Simulation summary

G0W0+BSE run on Cs2H2S (C2/c) finished: ground-state direct-exciton binding energy = 0.628 eV, lowest bright exciton energy = 4.272 eV, RI at 589 nm (incl. excitons) = 2.016
DFT (PBEsol) run on MgZnCuInS4 (I-4), +4.5% shear strain between [001] and [110] finished: lowest zone-center optical phonon frequency (negative if imaginary) = 82.85 1/cm
DFT (PBEsol) run on CsLi2Sb (Pmmn) finished: ΔEf = -0.58 eV atom⁻¹
PET-OMAD-S (machine-learned potential) run on In3GaAl2N6 (P3m1) finished: ΔEf = -0.51 eV atom⁻¹
DFT (PBEsol) run on AlPS2TeSe (P1), 2 + 2 superlattice (remark: doubtful) finished: orientationally averaged electronic relative permittivity εr,∞ = 7.560, direction-averaged n(0) = 2.750
DFT (r2SCAN) run on Cu5InP (P4/mmm) finished: atomic volume = 13.7 Å^3/atom
DFT (r2SCAN) run on Pb3Si5Ge8 (R3m) (remark: doubtful; metallic, and in good metals electrons carry most of the heat; the lattice part leaves out scattering by electrons, so may be too high) finished: lattice thermal conductivity κL along c at room temperature = 5.304 W m-1 K-1
PET-OMat-S (machine-learned potential) run on ZrNbP (I4/mmm) finished: lowest zone-center optical phonon frequency (negative if imaginary) = 127.4 1/cm
DD-r²SCANH+SOC run on CaMgAsCl (R-3m) finished: calculated electronic band gap = 3.29 eV
DFT (r2SCAN) run on Zr3VCN (Imm2) finished: atomic volume = 15.4 Å^3/atom
r²SCAN+SOC run on Ta4Zr2C3 (P3m1) finished: density of states within about 0.2 eV of the Fermi energy = 0.669 states/eV per atom
hybrid DFT (HSE06) run on CaAg2In (Fm-3m), same cell size and shape as YAg2In finished: calculated electronic band gap = 0.00 eV
MACE-MPA-0 (machine-learned potential) run on TiCu4ZnAl2 (P4/mmm) finished: bulk modulus = 123 GPa
DFT (r2SCAN) run on 4H-SiC, under biaxial strain of -0.5% in the (10-10) plane finished: lowest zone-center optical phonon frequency (negative if imaginary) = 199.9 1/cm, directionally averaged lattice thermal conductivity κL at room temperature = 424.9 W m-1 K-1, κL perpendicular to c at room temperature = 453.7 W m-1 K-1, lattice thermal conductivity κL along c at room temperature = 367.3 W m-1 K-1, directionally averaged lattice thermal conductivity at room temperature without isotope scattering = 480.9 W m-1 K-1; vs measured: SiC (4H, P63mc): thermal conductivity 4.8 W/(cm K) (single crystal, 5e+15 carriers per cm³, in the basal plane, 298 K, n-type, steady-state temperature difference); unstrained SiC (4H, P63mc): thermal conductivity 4.9 W/(cm K) (300 K), thermal conductivity 324 W/(m K) (single crystal, along c, 300 K, semi-insulating)
PET-OMat-S (machine-learned potential) run on Heusler MnCo2Si, under biaxial strain of -1% in the (001) plane finished: atomic volume = 11.1 Å^3/atom; vs measured: unstrained MnCo2Si (Fm-3m): volume 11.09 Å³/atom (diffraction)
N12 run on SrTeO4 (R-3m) finished: me* = 0.47 m_e
MGGAC run on CeSH (P63/mmc), same cell size and shape as CeSeH finished: magnetic moment per atom = 0.33 μB/atom
hybrid DFT (HSE06) run on awaruite (Ni3Fe), under biaxial strain of -1.2% in the (001) plane finished: magnetic moment per atom = 1.52 μB/atom; vs measured: unstrained Fe0.25Ni0.75 (Pm-3m): saturation moment per atom 1.22 μB (single crystal, 300 K, atomically ordered, volume magnetization)
DFT (r2SCAN) run on W3Ti (Pm-3n) finished: volumetric mass density = 15.40 g/cm³, average nearest-neighbor distance = 2.602 angstrom, lattice parameter along the a axis = 5.056 angstrom, average nearest-neighbor distance at the 12-coordinate Ti site = 2.826 angstrom
DD-RSH-CAM run on SrMg2Si2O7 (Imm2) finished: calculated electronic band gap = 7.83 eV
DFT (PBEsol) run on Mn2Fe3 (Fmmm), at a pressure of 3 GPa finished: lattice parameter along the a axis = 2.759 angstrom, b = 3.903 angstrom, cell length c = 19.69 angstrom, volumetric mass density = 8.693 g/cm³, average nearest-neighbor distance = 2.377 angstrom, shortest Mn–neighbor distance in the first coordination shell = 2.357 angstrom
optB88-vdW run on PdCo8 (I4/mmm), +3% biaxial strain in the (001) plane, other dimensions held finished: density of states within about 0.2 eV of the Fermi energy = 1.231 states/eV per atom, spin polarization P close to the Fermi level = -76.27 %, largest local magnetic moment (spin contribution) = 1.713 μ_B
DFT (r2SCAN) run on Pt2AgGa (P4/mmm) finished: Debye characteristic temperature from elastic data = 254.9 K
PET-OMAD-S (machine-learned potential) run on Cd8S6SeTe (R3m), +2% [0001] uniaxial strain finished: atomic volume = 26.4 Å^3/atom